DFT results

HSE06@PBE gives an ultrathin sheet of B₃P₂N a calculated bandgap energy of 1.52 eV. GGA-PBEsol predicts that ordered ZnIn₀.₅Al₁.₅O₄ in R3̄m (lattice parameters set to Zn₂GaAl₃O₈ values) has a mean NN distance of 1.917 Å and a mean bond length between the In site and its 6 nearest neighbours of 2.082 Å. r²SCAN predicts that ordered Ga₀.₅Al₀.₅As₀.₂₅Sb₀.₇₅ in R3m (-2.25% axial strain in the [0001] direction) has a min. optical phonon freq. at Γ (imag. as negative) of 39.50 cm^-1. GGA-PBEsol gives MnFe4Co3 in Pm (-1.5% uniaxial strain along [001]) a density of states within about 0.2 eV of the Fermi energy of 0.948 states/eV per atom, a near-EF spin polarization of 1.73 %, a largest local spin magnetic moment μ_spin of 2.519 Bohr magnetons, a total energy per atom referenced to zero strain of 3.061 meV per atom and a σ (uniaxial, tension positive) of -5.408 GPa. HSE06@PBE predicts that SrO2 in I4/mmm (on the lattice of BaO2) has a calculated bandgap energy of 4.63 eV. rSCAN predicts that an ultrathin sheet of Al₃TeSeS has an EA of 3.81 eV. GGA-PBE gives titania (TiO₂) in Fd3̄m (-0.8% axial strain in the [001] direction) a total energy per atom referenced to zero strain of 0.196 meV per atom and a σ (uniaxial, tension positive) of -0.271 GPa. r2SCAN+D3(BJ) gives rock salt zinc telluride (remark: doubtful: it includes the strain energy of another functional's geometry) an E − EWZ of 305.2 meV per atom. MACE-MPA-0+D3(BJ) (machine-learned potential) gives Na3SbS4 in I-43m a G_VRH of 8.93 GPa, an E_Hill of 24.31 GPa, an elastic stiffness c11 of 50.70 GPa, an elastic stiffness c12 of 18.49 GPa, an elastic stiffness c44 of 5.88 GPa and a Hill-averaged Poisson ratio of 0.361. r²SCAN predicts that Mn₂BiSbO₆ in Cmcm has a total magnetic moment per atom of 0.00 μB/atom. GGA-PBEsol gives ordered Sc₀.₅Ga₀.₅N in P4/mmm an elastic stiffness c44 of 155.6 GPa. EAM (force field) predicts that CoPt2Ni in P3m1 (-1.5% biaxial strain in the (0001) plane) has a V/N of 12.8 A^3/atom. PET-OMAD-S (machine-learned potential) predicts that ordered LiTa₀.₅Nb₀.₅O₃ in Amm2 (biaxial ε∥ = +3%, (100) plane) has a total energy per atom referenced to zero strain of 7.957 meV per atom and an average in-plane normal stress (+ tensile, − compressive) of 2.965 GPa. rVV10 gives ScGe2InTe5 in P3m1 (+0.5% biaxial strain in the (0001) plane) a lattice parameter along the a axis of 4.300 Å, a c of 17.13 Å, a density of 5.708 g cm⁻³, a mean NN distance of 2.953 Å, a minimum first-shell distance around Ge of 2.971 Å and a longest Ge bond length in the first coordination shell of 3.143 Å. LAK gives BaNi₂PbSi (barium nickel lead silicide) in I4mm (lattice parameters set to BaNi₂GeSi values) a density of states within about 0.2 eV of the Fermi energy of 0.652 states/eV per atom. GGA-PBEsol predicts that the Fe-Pt-Ni compound Fe₂PtNi in Pmmm (+2.4% axial strain in the [010] direction) has a lattice parameter along the a axis of 2.592 Å, a unit-cell edge length b of 3.704 Å, a c of 5.105 Å, a density of 12.38 g cm⁻³, a mean NN distance of 2.480 Å and a minimum first-shell distance around Pt of 2.553 Å. DFT-LDA predicts that SmO (samarium oxide) in Fm3̄m has a total magnetic moment per atom of 2.88 μB/atom. r²SCAN predicts that Ba₃SrTa₂O₉ (barium strontium tantalum oxide) in P6₃/mmc (biaxial ε∥ = -0.8%, (101̄0) plane) has a direction-averaged hole mass mh (harmonic mean) of 2.613 m₀. optB88-vdW gives magnesium metagermanate ilmenite a V/N of 10.2 A^3/atom. In experiments on it, the volume is 9.67 Å³/atom (diffraction). r²SCAN predicts that IrPt₇Si₈ (iridium platinum silicide) in Pm has a density of states within about 0.4 eV of the Fermi energy of 0.221 states/eV per atom. PET-MAD-S 1.6+D3(BJ) (machine-learned potential) gives AlIn₂P₂Sb in Imm2 (+1% axial strain in the [001] direction) a V/N of 26.4 A^3/atom. LDA (VWN) predicts that MgSnS2 in P4mm has a calculated bandgap energy of 0.59 eV. GGA-PBEsol gives Si3Sb4 in P31c (remark: doubtful) an elastic stiffness c44 of 9.47 GPa, a Hill-averaged Poisson ratio of 0.370, a vL (polycrystal) of 2.906 km s⁻¹, a transverse elastic wave velocity in the polycrystal of 1.319 km s⁻¹ and an elastic Debye temperature θD of 144.7 K. r²SCAN predicts that titanium orthosilicate (TiSiO₄) in P3̄m1 (lattice parameters set to HfSiO₄ values) has a direction-averaged hole mass mh (harmonic mean) of 1.657 m₀.